Crystal & Space group & System & Theory & Remark & net magnetic moment μ [Bohr magnetons per atom] & observed \\
\hline
CrN & I4/mmm & pressurized to 10 GPa & HSE06 & - & 0.00 & - \\
V2CuO6 & P-1 & - & PBE & - & 0.11 & - \\
GdKO2 & R-3m & - & r²SCAN & - & 1.75 & - \\
CoBr2 & - & sheet, +2.4% uniaxial strain along a shortest lattice vector, other dimensions held & WC & - & 0.98 & - \\
CoPt3Cu3 & Imm2 & - & PBE & - & 0.31 & - \\
fcc Co & - & - & PBE & - & 1.66 & saturation moment per atom 1.7 μB (fcc, approximate value) \\
SnFe2Mn & P4/mmm & - & LDA & - & 0.29 & SnFe2Mn (P63/mmc): saturation moment per atom 1.468 μB (polycrystal, 10 K) \\
NbTiCrN3 & P-3m1 & - & LDA & - & 0.33 & - \\
OsMnCrZr & I-4m2 & - & PBE & - & 0.00 & - \\
TlCo3N & Pm-3m & - & PBE & - & 0.59 & - \\
NbVO4 & I41md & magnetic ordering: ferromagnetic & PBEsol & - & 0.33 & - \\
ReMoTe4 & P-6m2 & - & LDA & - & 0.03 & - \\
NaBa2Ni3O6 & Fmmm & - & PBE+U & - & 0.00 & - \\
PdPtFe2 & Pmm2 & - & LDA & - & 1.58 & - \\
Ni4Pt3 & C2/m & magnetic ordering: ferromagnetic & PBE & - & 0.55 & - \\
Mn3Ru3In2C2 & Pmmm & - & PBEsol & not the ground state & 0.74 & - \\